{"formula": "tellurium dioxide", "sg": "C2/c", "expt.": "TeO2 (P41212): volume = 14.70 Å³/atom (diffraction)", "xc": "PBEsol+D3(BJ)", "volume [Å³/atom]": 14.5}
{"formula": "SrZnGa2Sn", "sg": "Imm2", "xc": "PBEsol", "volume [Å³/atom]": 22.2}